DFT results

| Compound | Space group | Case | Method | Remark | Result | observed |
|---|---|---|---|---|---|---|
| Ag3IrAu2 | P4/mmm | - | PBEsol | - | elastic stiffness coefficient c33 194.5 GPa; elastic stiffness coefficient c44 51.09 GPa; orientationally averaged unscreened plasma frequency 5.913 eV; free-carrier plasma energy in the ab plane 6.768 eV; ωp ∥ c 3.643 eV; direction-averaged ρλ 9.870 10⁻¹⁶ Ω m² | - |
| LiPtH | P4/mmm | - | BEEF-vdW | - | enthalpy of formation -0.33 eV atom⁻¹ | - |
| VCr | Pm-3m | - | r²SCAN+rVV10 | - | calculated electronic band gap 0.00 eV | - |
| PtSnSeS2 | C2/m | -1.5% biaxial strain in the (010) plane | r²SCAN+rVV10 | - | calculated electronic band gap 1.30 eV | - |
| La2Mn2O3S2 | I4/mmm | in the unit cell of La2Fe2O3S2 | HSE06 | - | calculated electronic band gap 2.06 eV | - |
| ordered Mg0.2Zn0.8Se0.6Te0.4 | R3m | - | PET-MAD-S 1.6 (machine-learned potential) | - | enthalpy of formation -0.85 eV atom⁻¹ | - |
| 3R-NbS2 | - | - | HSE06+D3(BJ) | - | near-Fermi-level density of states (DOS, window half-width ≈ 0.4 eV) 0.597 states/eV per atom | - |
| ordered Cd0.2Mg0.4Zn0.4Se | R3m | - | r²SCAN+SOC | doubtful: it includes the strain energy of another functional's geometry | enthalpy of formation -1.06 eV atom⁻¹ | - |
| Ga2AlPAs2 | P3m1 | (0001) in-plane biaxial strain of -0.75% | OFR2 | - | elastic strain energy 1.943 meV atom⁻¹; average of the two in-plane principal stresses (tension taken as positive) -1.502 GPa | - |
| LaAu4Sn | P6/mmm | - | PBEsol | - | bulk elastic modulus 100 GPa | - |
| ordered Cu2Sn0.5Si0.5S3 | Cm | (001) in-plane biaxial strain of -2.4% | PBEsol | - | volume per atom 17.7 Å³ per atom | - |
| L12 FePd3 | Pm-3m | at 5 GPa | MACE-MPA-0 (machine-learned potential) | without LO-TO splitting | highest-frequency Γ mode without LO–TO splitting 220 cm⁻¹ | - |
| BiSbGeO5 | Cm | - | r²SCAN+D3(BJ) | doubtful: it includes the strain energy of another functional's geometry | enthalpy of mixing ΔH_mix from the Cmc21 end members Bi2GeO5 and Sb2GeO5 6.157 meV atom⁻¹ | - |
| Sr2TeBr2 | R-3m | +2.25% uniaxial strain along [0001], other dimensions held | HSE06+D3 | - | average nearest-neighbor distance ⟨dNN⟩ 3.125 Å; shortest Te–neighbor distance in the first coordination shell 3.332 Å; distance from tellurium to the furthest atom in its first coordination sphere 3.332 Å | - |
| Ge3STe2 | Cm | - | PBEsol | - | volume per atom 23.9 Å³ per atom | - |
| CaGeTeSe | P2/m | - | PET-MAD-S 1.6 (machine-learned potential) | - | volume per atom 27.5 Å³ per atom | - |
| ordered In0.5Al0.5P0.5Sb0.5 | R3m | in the unit cell of InAlAsSb | PBEsol | - | calculated electronic band gap 0.00 eV | - |
| CuAl | P42/mmc | - | optPBE-vdW | - | volume per atom 13.9 Å³ per atom | CuAl (C2/m): volume 14.03 Å³/atom (diffraction) |
| AuInTe4 | C2/m | (001) in-plane biaxial strain of +1.5% | r2SCAN | - | volume per atom 31.0 Å³ per atom | - |
| CdSn3Se4 | P4/mmm | +1.5% shear deformation between [100] and [001] | PET-OMat-S (machine-learned potential) | - | elastic strain energy 0.248 meV atom⁻¹; shear stress 0.198 GPa | - |
| TiNbTa4C6 | C2/m | - | r²SCAN+SOC | - | near-Fermi-level density of states (DOS, window half-width ≈ 0.4 eV) 0.302 states/eV per atom; enthalpy of mixing ΔH_mix from the Immm end members TiTa2C3 and NbTa2C3 -3.207 meV atom⁻¹ | - |
| scheelite ZrGeO4 | - | (001) in-plane biaxial strain of +4.5% | LAK | - | calculated Eg (direct) 4.125 eV | - |
| RuPt3 | Pmmm | - | BEEF-vdW | - | enthalpy of formation 0.03 eV atom⁻¹ | - |
| ordered Rb2Te0.5Se0.5S2 | Cm | in the unit cell of Cs4TeSeS4 | r2SCAN | - | minimum optical phonon frequency ω_min at the Γ point (imaginary modes negative) 30.10 cm⁻¹ | - |
| ordered Mg0.75Cd0.25O | P-6m2 | - | AM05 | - | minimum optical phonon frequency ω_min at the Γ point (imaginary modes negative) 115.7 cm⁻¹ | - |
| ordered TiMnAl0.5Ga1.5 | I4mm | - | PBEsol | - | bulk elastic modulus 133 GPa | - |
| Ag3Al5 | P2/m | - | r2SCAN | - | volume per atom 16.4 Å³ per atom | - |
| InNbO4 | C2/m | - | MS-PBEl | doubtful: it includes the strain energy of another functional's geometry | enthalpy of formation -2.19 eV atom⁻¹ | - |
| MnCu4In | F-43m | +3% uniaxial strain along [110] | SCAN+rVV10 | - | near-Fermi-level density of states (DOS, window half-width ≈ 0.2 eV) 0.311 states/eV per atom; near-EF spin polarization 25.45 %; largest on-site spin moment 4.169 μ_B | unstrained MnCu4In (P63mc): ordered moment 4.5 μB (for Mn, at 22 K, by neutron diffraction) |
| BeZn4Se2Te3 | Cm | at 2 gigapascals | DD-r²SCANH | - | calculated Eg (direct) 2.624 eV | - |
| Cu2HgPbTe4 | I-42m | - | PET-OMAD-S (machine-learned potential) | without LO-TO splitting | highest-frequency Γ mode without LO–TO splitting 181 cm⁻¹ | - |
| InAl2PAs2 | Immm | - | PET-OMat-S (machine-learned potential) | - | minimum optical phonon frequency ω_min at the Γ point (imaginary modes negative) 76.15 cm⁻¹ | - |